Formula  Space group  System  Method  Remark  Result  experimental value
SiGeP<sub>2</sub>O  P2<sub>1</sub>, #4  +1% equibiaxial strain in (010)  LAK  -  conduction-band effective mass 0.46 m_e  -
Mo<sub>2</sub>S<sub>3</sub>Se  P3m1, #156  -1.5% uniaxial deformation along [1-100]  PBE+D3(BJ)  -  volume per atom 17.7 Å³ per atom  -
AlNbO<sub>4</sub>  P-4m2, #115  5 GPa  DFT (PBE)  -  a-axis lattice constant 3.382 Å; c-axis lattice parameter 5.139 Å; density ρ 5.194 g cm⁻³; mean distance to the closest neighbouring atom 1.902 Å; min. O–1NN distance 1.901 Å; longest O–X distance (X = first-shell neighbor) 1.903 Å  -
RbKCl2  P4/mmm  -  DFT (PBE)  -  a-axis lattice constant 4.635 Å; c-axis lattice parameter 6.554 Å; density ρ 2.305 g cm⁻³; mean distance to the closest neighbouring atom 3.277 Å; min. K–1NN distance 3.277 Å; longest K–X distance (X = first-shell neighbor) 3.278 Å  K0.5Rb0.5Cl (alloy, rock salt, Fm-3m): density 2.434 g/cm³ (300 K, X-ray density)
GaAlN<sub>2</sub>  P3m1, #156  +2% uniaxial deformation along [1-100]  PBEsol+D3  -  conduction-band effective mass 0.23 m_e  -
SnMoS<sub>2</sub>Se<sub>2</sub>  P3m1, #156  -  optB88-vdW  -  volume per atom 22.3 Å³ per atom  -
Ga<sub>8</sub>P<sub>7</sub>As  F-43m, #216  -  DFT (PBE)  -  a-axis lattice constant 11.06 Å; density ρ 4.166 g cm⁻³; mean distance to the closest neighbouring atom 2.388 Å; min. Ga–1NN distance 2.381 Å; longest Ga–X distance (X = first-shell neighbor) 2.443 Å  -
nevskite (BiSe)  P-3m1, #164  +0.5% equibiaxial strain in (0001)  PET-OMAD-S+D3(BJ) (machine-learned potential)  -  volume per atom 27.4 Å³ per atom  unstrained BiSe (Fm-3m): volume 26.87 Å³/atom (diffraction)
Zr<sub>3</sub>Ti<sub>4</sub>N<sub>7</sub>  C2/m, #12  -  optB86b-vdW  doubtful: it includes the strain energy of another functional's geometry  E<sub>form</sub> -1.92 eV atom⁻¹  -
SnGe<sub>2</sub>Si<sub>3</sub>N<sub>8</sub>  C2, #5  -  DFT (PBEsol)  -  a-axis lattice constant 9.480 Å; b-axis lattice constant 6.801 Å; c-axis lattice parameter 6.641 Å; density ρ 4.961 g cm⁻³; mean distance to the closest neighbouring atom 1.772 Å; lattice angle β of the conventional cell 134.0 °  -
TiNbSi<sub>4</sub>  F222, #22  -  RPBE  -  theoretical E<sub>g</sub> 0.00 eV  -
Al<sub>3</sub>P<sub>2</sub>As  Imm2, #44  -  DFT (PBEsol)  -  density ρ 2.841 g cm⁻³; mean distance to the closest neighbouring atom 2.381 Å; a-axis lattice constant 3.916 Å; b-axis lattice constant 11.74 Å; c-axis lattice parameter 5.535 Å; avg. NN distance at the Al site (4 neighbors) 2.398 Å  -
CuPt<sub>7</sub>  Fm-3m, #225  +0.5% uniaxial deformation along [110]  DFT (PBE)  -  DOS near E<sub>F</sub> (about ±0.2 eV) 1.171 states/eV per atom  -
Li<sub>2</sub>InPb  Fm-3m, #225  -  DFT (PBE)  -  volume per atom 21.1 Å³ per atom  -
InAl<sub>2</sub>P<sub>2</sub>As  P3m1, #156  -  LAK  -  polycrystalline shear wave velocity 3.565 km s⁻¹; θ<sub>D</sub> from the mean sound velocity 411.1 K  -
Ga<sub>4</sub>SeS<sub>3</sub>  -  isolated sheet, uniaxial ΔL/L<sub>0</sub> = -1.6% along the in-plane direction orthogonal to a shortest lattice vector  DFT (LDA)  doubtful  EA 3.98 eV  -
Ba<sub>2</sub>LaNbO<sub>6</sub>  Fm-3m, #225  -  PBE0@PBE  -  theoretical E<sub>g</sub> (direct) 5.580 eV  -
YNbO<sub>4</sub>  P-42<sub>1</sub>m, #113  -  DFT (PBEsol)  -  conduction-band effective mass 1.34 m_e  -
WN  P6<sub>3</sub>/mmc, #194  -  DFT (LDA)  -  θ<sub>D</sub> from the mean sound velocity 433.0 K  -
HfSnS<sub>2</sub>Se<sub>2</sub>  P2/m, #10  +3% equibiaxial strain in (100)  PET-OMat-S+D3(BJ) (machine-learned potential)  -  volume per atom 24.4 Å³ per atom  -
cubic Cs<sub>2</sub>AgSbBr<sub>6</sub>  -  (001) biaxial strain, ε<sub>∥</sub> = -3%, ε<sub>⊥</sub> = 0  AM05  -  theoretical E<sub>g</sub> (direct) 1.815 eV  -
Cu2FeSSe2  P3m1  +2% uniaxial strain along [11-20]  PET-OMat-S (machine-learned potential)  -  energy difference ΔE with respect to the unstrained lattice -0.325 meV atom⁻¹; tension-positive uniaxial stress 1.197 GPa  -
Zn4InScO7  P63/mmc  +2% biaxial strain in the (0001) plane  DFT (PBE)  -  energy difference ΔE with respect to the unstrained lattice 7.933 meV atom⁻¹; average in-plane stress (tensile positive) 5.064 GPa  -
Li<sub>2</sub>TaNbO<sub>6</sub>  P4/m, #83  -  DFT (PBE)  -  conduction-band effective mass 0.45 m_e  -
TaCo<sub>2</sub>Al  P4/mmm, #123  -  DFT (r2SCAN)  without LO-TO splitting  highest phonon wavenumber at q = 0 (without LO–TO splitting) 358 cm^-1  -
GaInB2N4  P2/m  -  MACE-MPA-0 (machine-learned potential)  -  E<sub>form</sub> -0.37 eV atom⁻¹  -
YScBN<sub>3</sub>  Imm2, #44  -  MACE-MPA-0 (machine-learned potential)  -  volume per atom 11.8 Å³ per atom  -
Pb<sub>3</sub>Sn<sub>2</sub>ZnSe<sub>6</sub>  P4mm, #99  -  DFT (r2SCAN)  -  volume per atom 27.5 Å³ per atom  -
BiSb3SeTe5  Cm  -1% biaxial strain in the (001) plane  rev-vdW-DF2  doubtful: it relaxed to a cell whose proportions differ from the given one's by over 8%  theoretical E<sub>g</sub> (direct) 0.069 eV  -
anatase HfO<sub>2</sub>  I4<sub>1</sub>/amd, #141  -  SCAN  -  E − E<sub>fluorite</sub> -59.72 meV atom⁻¹  -
HfVH<sub>3</sub>  Cmcm, #63  -  MACE-MPA-0 (machine-learned potential)  -  frequency of the lowest Γ-point optical mode (negative values denote imaginary frequencies) 56.45 cm^-1  -
In3GaSe3S  P3m1  -  PBE+D3(BJ)  -  volume per atom 27.3 Å³ per atom  -